Calculations on TiW₂NbCo₈ (space group P3m1, #156) with PBEsol yield a density of 11.51 g/cm3, a ⟨dNN⟩ of 2.436 Å, a unit cell dimension a of 4.645 Å, a unit cell dimension c of 7.568 Å and a ⟨d⟩ from the W site to its 16 NNs of 2.751 Å.
With PBE+D3(BJ), we obtain for NbWS3Te (space group P3m1) a density of 7.114 g/cm3, a ⟨dNN⟩ of 2.491 Å, a unit cell dimension a of 3.315 Å, a unit cell dimension c of 12.28 Å and a ⟨d⟩ from the Nb site to its 6 NNs of 2.467 Å.
Calculations on YAlN2 (space group P4/mmm) with PBEsol yield a density of 5.004 g/cm3, a ⟨dNN⟩ of 2.277 Å, a unit cell dimension a of 3.239 Å, a unit cell dimension c of 4.553 Å and a ⟨d⟩ from the Al site to its 6 NNs of 2.286 Å.
With r²SCAN, we obtain for In2NAs (space group R3m) a density of 6.153 g/cm3, a ⟨dNN⟩ of 2.324 Å, a unit cell dimension a of 3.899 Å, a unit cell dimension c of 39.18 Å and a ⟨d⟩ from the N site to its 4 NNs of 2.281 Å.
With PBEsol, we obtain for NaKHgTe₂ (space group P-4m2, #115) a density of 4.723 g/cm3, a ⟨dNN⟩ of 3.070 Å, a unit cell dimension a of 5.131 Å, a unit cell dimension c of 6.915 Å and a ⟨d⟩ from the K site to its 4 NNs of 3.281 Å.
Calculations on ZrSi₃O₈ (space group Cmmm, #65) with PBEsol yield a density of 4.617 g/cm3, a ⟨dNN⟩ of 1.819 Å, a unit cell dimension a of 6.047 Å, a b of 6.305 Å, a unit cell dimension c of 5.726 Å and a ⟨d⟩ from the Zr site to its 6 NNs of 2.032 Å.
Calculations on ScTaO4 (space group C2/c) (at 10 GPa) with LDA yield a density of 8.112 g/cm3, a ⟨dNN⟩ of 1.936 Å and a minimum pair distance r_min around Ta sites of 1.906 Å.
With PBE+D3(BJ), we obtain for TaSnS₄ (space group P2/m, #10) a density of 5.543 g/cm3, a ⟨dNN⟩ of 2.487 Å, a unit cell dimension a of 5.640 Å, a b of 3.514 Å, a unit cell dimension c of 6.470 Å and a β angle of the conventional unit cell of 90.97 °.
Calculations on MgCdSe2 (space group R3m) with PBE yield a density of 4.319 g/cm3, a ⟨dNN⟩ of 2.618 Å, a unit cell dimension a of 4.316 Å, a unit cell dimension c of 21.07 Å and a ⟨d⟩ from the Se site to its 4 NNs of 2.641 Å.
Calculations on Ge₆SSe₂Te₃ (space group C2/m, #12) with PBEsol yield a density of 6.040 g/cm3, a ⟨dNN⟩ of 2.787 Å, a unit cell dimension a of 6.991 Å, a b of 12.10 Å, a unit cell dimension c of 6.956 Å and a β angle of the conventional unit cell of 109.6 °.
With LDA, we obtain for ZrSi₅N₈ (space group I-4, #82) a density of 3.956 g/cm3, a ⟨dNN⟩ of 1.746 Å, a unit cell dimension a of 6.645 Å, a unit cell dimension c of 6.534 Å and a ⟨d⟩ from the Zr site to its 4 NNs of 1.986 Å.
With PBEsol, we obtain for Cr4NbN5 (space group Immm) a density of 6.852 g/cm3, a ⟨dNN⟩ of 2.035 Å, a unit cell dimension a of 2.969 Å, a b of 4.162 Å, a unit cell dimension c of 14.55 Å and a ⟨d⟩ from the Cr site to its 6 NNs of 2.066 Å.
Calculations on PbRuO3 (space group Pm-3m) with PBE yield a density of 9.306 g/cm3, a ⟨dNN⟩ of 2.161 Å, a unit cell dimension a of 3.991 Å and a ⟨d⟩ from the Pb site to its 12 NNs of 2.822 Å.
Calculations on Nb₃ZrO₈ (space group Cmmm, #65) with r²SCAN yield a density of 6.602 g/cm3, a ⟨dNN⟩ of 2.154 Å, a unit cell dimension a of 7.082 Å, a b of 9.993 Å, a unit cell dimension c of 3.540 Å and a ⟨d⟩ from the Nb site to its 8 NNs of 2.157 Å.
With PBE, we obtain for Hf₅As₅O₂ (space group C2/m, #12) a density of 10.27 g/cm3, a ⟨dNN⟩ of 2.410 Å, a unit cell dimension a of 12.38 Å, a b of 3.518 Å, a unit cell dimension c of 9.805 Å and a β angle of the conventional unit cell of 100.5 °.
With PBEsol, we obtain for BaCo2As2 (space group I4/mmm) (at 20 GPa) a density of 8.479 g/cm3, a ⟨dNN⟩ of 2.403 Å and a ⟨d⟩ from the Co site to its 4 NNs of 2.233 Å.
With PBE, we obtain for Pb₂GaSbO₆ (space group P4/mmm, #123) a density of 8.949 g/cm3, a ⟨dNN⟩ of 2.133 Å, a unit cell dimension a of 4.002 Å, a unit cell dimension c of 8.132 Å and a ⟨d⟩ from the Pb site to its 12 NNs of 2.853 Å.
Calculations on Gd₂GaAlO₆ (space group Cm, #8) with PBEsol yield a density of 6.361 g/cm3, a ⟨dNN⟩ of 1.944 Å, a unit cell dimension a of 12.76 Å, a b of 3.633 Å, a unit cell dimension c of 5.721 Å and a β angle of the conventional unit cell of 93.36 °.
Calculations on TaNb₃As₂Bi₂ (space group Cm, #8) with PBE yield a density of 10.46 g/cm3, a ⟨dNN⟩ of 2.687 Å, a unit cell dimension a of 12.58 Å, a b of 3.637 Å, a unit cell dimension c of 7.427 Å and a β angle of the conventional unit cell of 106.2 °.
With PBE, we obtain for ScInAl2N4 (space group Pm) a density of 4.396 g/cm3, a ⟨dNN⟩ of 1.957 Å, a unit cell dimension a of 5.199 Å, a b of 3.314 Å, a unit cell dimension c of 5.914 Å and a β angle of the conventional unit cell of 90.15 °.
Calculations on VCrS₄ (space group P-6m2, #187) with rVV10 yield a density of 3.708 g/cm3, a ⟨dNN⟩ of 2.346 Å, a unit cell dimension a of 3.145 Å, a unit cell dimension c of 12.08 Å and a ⟨d⟩ from the V site to its 6 NNs of 2.362 Å.
Calculations on Cu2MnSnO4 (space group I-42m) with PBE yield a density of 5.601 g/cm3, a ⟨dNN⟩ of 2.052 Å, a unit cell dimension a of 4.854 Å, a unit cell dimension c of 9.180 Å and a ⟨d⟩ from the O site to its 4 NNs of 2.065 Å.
With r²SCAN, we obtain for CsMnBi (space group P4/nmm, #129) a density of 6.009 g/cm3, a ⟨dNN⟩ of 3.212 Å, a unit cell dimension a of 4.891 Å, a unit cell dimension c of 9.169 Å and a ⟨d⟩ from the Cs site to its 8 NNs of 3.925 Å. Measurements on it find a = 4.876 Å (295 K, neutron powder diffraction).
With PBEsol, we obtain for yttrium(III) oxide (Y₂O₃) (space group R-3, #148) (under an applied pressure of 2 GPa) a density of 5.032 g/cm3, a ⟨dNN⟩ of 2.206 Å and a minimum pair distance r_min around Y sites of 2.194 Å. In the lab, Y2O3 (bcc, Ia-3) at ambient pressure shows a density of 5.03 g/cm³.
Calculations on MgCuO₂ (space group P3m1, #156) (P3m1 ordered phase, 38% dissimilar pairs) with PBEsol yield a density of 4.579 g/cm3, a ⟨dNN⟩ of 2.016 Å, a unit cell dimension a of 3.506 Å and a unit cell dimension c of 16.33 Å.
With r²SCAN, we obtain for MgCu₇S₆Se₂ (space group P3m1, #156) a density of 4.582 g/cm3, a ⟨dNN⟩ of 2.263 Å, a unit cell dimension a of 3.731 Å, a unit cell dimension c of 24.63 Å and a ⟨d⟩ from the Cu site to its 4 NNs of 2.283 Å.
Calculations on AuAg₂Sb₃ (space group Amm2, #38) with LDA yield a density of 9.885 g/cm3, a ⟨dNN⟩ of 2.873 Å, a unit cell dimension a of 4.048 Å, a b of 3.888 Å, a unit cell dimension c of 16.61 Å and a ⟨d⟩ from the Sb site to its 12 NNs of 3.234 Å.
With PBE, we obtain for Hf2GeO6 (space group Immm) a density of 9.194 g/cm3, a ⟨dNN⟩ of 2.141 Å, a unit cell dimension a of 3.539 Å, a b of 5.026 Å, a unit cell dimension c of 10.68 Å and a ⟨d⟩ from the Ge site to its 8 NNs of 2.131 Å.
With PBE, we obtain for Ti3Cr3Al2C4 (space group P3m1) a density of 4.803 g/cm3, a ⟨dNN⟩ of 2.158 Å, a unit cell dimension a of 2.996 Å, a unit cell dimension c of 17.86 Å and a mean distance between the Cr site and its first-shell neighbors of 2.026 Å.
Calculations on MgZnSc₄O₈ (space group F-43m, #216) with PBEsol yield a density of 4.001 g/cm3, a ⟨dNN⟩ of 2.042 Å, a unit cell dimension a of 8.706 Å and a ⟨d⟩ from the Sc site to its 6 NNs of 2.101 Å.
With r²SCAN, we obtain for Pb4Sn3Ge (space group P-43m) a density of 7.069 g/cm3, a ⟨dNN⟩ of 2.837 Å, a unit cell dimension a of 6.660 Å and a ⟨d⟩ from the Pb site to its 4 NNs of 2.885 Å.
With PBEsol, we obtain for HgSi₄ (space group Fmmm, #69) a density of 5.564 g/cm3, a ⟨dNN⟩ of 2.445 Å, a unit cell dimension a of 4.813 Å, a b of 5.931 Å, a unit cell dimension c of 13.09 Å and a ⟨d⟩ from the Hg site to its 8 NNs of 3.080 Å.